Simulation summary

Experiment gives Ba3Lu4O9 (R3) a band gap of 5.64 eV (powder, diffuse reflectance). Within r2SCAN+rVV10, Ba₃Lu₄O₉ [R3, rhombohedral] is found to have a computed bandgap of 3.87 eV.
Hf5In [Cmmm] was studied in r2SCAN meta-GGA, where its density ρ equals 12.69 g/cm³, its formation energy with respect to competing phases equals 18 meV per atom, its energy of cohesion equals 5.81 eV/atom and its electronic DOS g(EF) equals 1.10 per eV per atom.
Experimentally, Ge2TeSe (alloy, R3m) has a bulk modulus of 43 GPa (synchrotron powder XRD in a diamond anvil cell). Ge2TeSe [R-3m] was studied in r2SCAN meta-GGA, where its bulk modulus K equals 57 GPa.
Within r2SCAN meta-GGA, Lu₅Pb₃ [P6₃/mcm, hexagonal] is found to have a shear modulus of 46 GPa and a modulus of elasticity of 113 GPa.
Ba₃TiO₅ [I4/mcm, tetragonal] was studied in r2SCAN, on the structure from r2SCAN0, of the electrons alone, at long wavelengths, where its r2SCAN refractive index equals 1.974 and its r²SCAN-calculated refractive index anisotropy Δn equals 0.019.
MgAlO(BO₃) [Pnma, orthorhombic] was studied in r2SCAN meta-GGA, where its net spin moment equals 0.00 μB/atom.
When NaFeO2 (R-3m) is measured, the Néel temperature is 11 K (α, onset of incommensurate spin-density-wave order; further transitions at lower temperature). Within HSE06 fit to orders, Monte Carlo, α-NaFeO₂ (transition: Néel) is found to have a Néel temperature TN from a fit to HSE06 energies of magnetic orderings of 62 K.
Within r2SCAN+rVV10, Sc₄GeTe₃ [R3̄m, rhombohedral] is found to have a net spin moment of 0.00 μB/atom.
Zn8Te7S [F-43m] was studied in r2SCAN+rVV10, where its net spin moment equals 0.00 μB/atom.
Within G0W0 with the Bethe-Salpeter equation (from r2SCAN), Li₂ZrN₂ [P3̄m1, trigonal] (remark: estimated for the indirect exciton, with the direct one at 3.47 eV) is found to have a computed Eg^opt (G0W0+BSE) of 2.72 eV.
Within HSE06 hybrid DFT, monoclinic SrBiO₃ is found to have a computed bandgap of 1.19 eV.
Within r2SCAN meta-GGA, UTi₃Tc₄ [Pmmm, orthorhombic] is found to have a ΔHf of -0.47 eV/atom.